Computed values

compound, symmetry, case, functional, result, measured
NbNiSi, Imma, -, BEEF-vdW, volume per atom 13.3 Å³ per atom, -
B2 CoFe, -, -1.2% biaxial strain in the (110) plane, DFT-HSE06, volume per atom 11.6 Å³ per atom, unstrained CoFe (Pm-3m): volume = 11.66 Å³/atom (diffraction)
tetragonal Mg2OS, "I-42d, no. 122", -, DFT (LDA), volume per atom 15.8 Å³ per atom, -
LiBaBi, P-6m2, -, DFT-PBEsol, CBM effective mass 0.07 m0, -